According to r²SCAN, VTaN2 (P-6) has a cell volume per atom of 10.3 Å3/atom.
At the PBE level, Zr2CSi (Pmmn) shows an E_f of -0.70 eV/atom.
According to r²SCAN, Cu4Hf3Ge2 (P-62m) (uniaxial strain ∥ [11-20]: +3.6%, transverse dimensions constant) has an avg. NN distance rNN of 2.534 angstrom, a d_min(Hf–first shell) of 2.629 angstrom and a longest Hf bond length in the first coordination shell of 3.430 angstrom.
Experiment gives unstrained FeNi (alloy, Fm-3m) an ordered moment of 2.6 μB (for Fe, neutron diffuse scattering). According to PBE, L10 FeNi (P4/mmm) (under biaxial strain of -1% in the (001) plane) has a density of electronic states g(E) within roughly 0.2 eV on either side of the Fermi level of 0.622 states/eV per atom, an average Fermi velocity of 4.752 10⁵ m/s, a spin polarization ratio near the Fermi energy of -46.66 %, a largest atomic spin magnetic moment of 2.800 μB, a strain energy Es of 2.137 meV/atom and a mean in-plane stress σ∥ (positive = tensile) of -3.202 GPa.
At the PBE level, MnVP2S6 (C2) shows a net magnetization of 0.20 μB per atom.
According to PBE, PdAu6CoIn2 (P3m1) (remark: not the ground state) has a cell volume per atom of 20.0 Å3/atom.
At the SevenNet-0 (machine-learned potential) level, Cs2PbZnBr6 (P4/mmm) (at 1.5 GPa) shows a cell volume per atom of 35.4 Å3/atom.
According to PBE, AlBNP (Pmm2) has a density of electronic states g(E) within roughly 0.2 eV on either side of the Fermi level of 0.158 states/eV per atom and an average Fermi velocity of 8.409 10⁵ m/s.
According to PBE, Mg3B5C (Amm2) (under biaxial strain of -1.2% in the (010) plane) has a longest B bond length in the first coordination shell of 1.759 angstrom and a strain perpendicular to the (010) plane of 0.269 %.
At the AM05 level, HfSiO4 (Ima2) (+1% [100] uniaxial strain) shows an effective mass of electrons of 2.03 m₀.
At the LDA level, Na3SbS3 (R3c) (remark: doubtful: it includes the strain energy of another functional's geometry) shows an E_f of -0.94 eV/atom.
At the r²SCAN level, PbCd5Se6 (P3m1) (remark: doubtful: it includes the strain energy of another functional's geometry) shows an E_f of -0.69 eV/atom.
At the PBEsol level, SnHf2GeO8 (Immm) (at a pressure of 2.5 GPa) shows a lowest zone-centre optic mode frequency (negative when imaginary) of 37.93 cm-1.
According to PBEsol, InB4N5 (R3m) (on the lattice of GaB4N5) has a density of electronic states g(E) within roughly 0.2 eV on either side of the Fermi level of 0.115 states/eV per atom.
Measurements on unstrained TiSrO3 (cubic perovskite, Pm-3m) find a highest zone-centre phonon of 544 cm⁻¹ (single crystal, 300 K, infrared ellipsometry). At the PBEsol level, TiSrO3 (P4mm) (under biaxial strain of -0.8% in the (001) plane) (remark: without LO-TO splitting) shows a top zone-centre optical mode of 560 cm-1.
In experiments on unstrained ZrSSe (alloy, P-3m1), the band gap is 1.32 eV (optical absorption). At the HSE06 level, ZrSSe (P3m1) (uniaxial strain ∥ [11-20]: +2.4%, transverse dimensions constant) shows a calculated electronic band gap of 1.20 eV.
At the LDA level, GeSiCSn (P3m1) (+1.2% [0001] uniaxial strain) shows a density of electronic states g(E) within roughly 0.2 eV on either side of the Fermi level of 0.076 states/eV per atom.
At the r²SCAN level, Ba2SnPbO6 (I4/m) shows an effective mass of electrons of 0.29 m₀.
According to MACE-MPA-0 (machine-learned potential), Sc2OSeTe (P1) has a bulk modulus K of 46 GPa.
According to PBE, Ni6CoMn (P4/mmm) has a density of 8.660 g/cm^3, an avg. NN distance rNN of 2.487 angstrom, a cell parameter a of 3.545 angstrom, a unit-cell parameter c of 7.113 angstrom and a mean bond length between the Co site and its 12 nearest neighbours of 2.489 angstrom.
At the PBE level, pre-perovskite PbTiO3 (I4/m) (-2% uniaxial strain along [001]) shows an effective mass of electrons of 1.18 m₀.
According to LAK, Ge2SiC (P3m1) (at a pressure of 12 GPa) (remark: doubtful) has a density of electronic states g(E) within roughly 0.2 eV on either side of the Fermi level of 0.228 states/eV per atom.
At the MACE-MPA-0 (machine-learned potential) level, TaTi2YO8 (I-4m2) (remark: without LO-TO splitting) shows a top zone-centre optical mode of 876 cm-1.
At the rev-vdW-DF2 level, GaB5N3P3 (P-6m2) (at a pressure of 1.5 GPa) shows a cell volume per atom of 12.6 Å3/atom.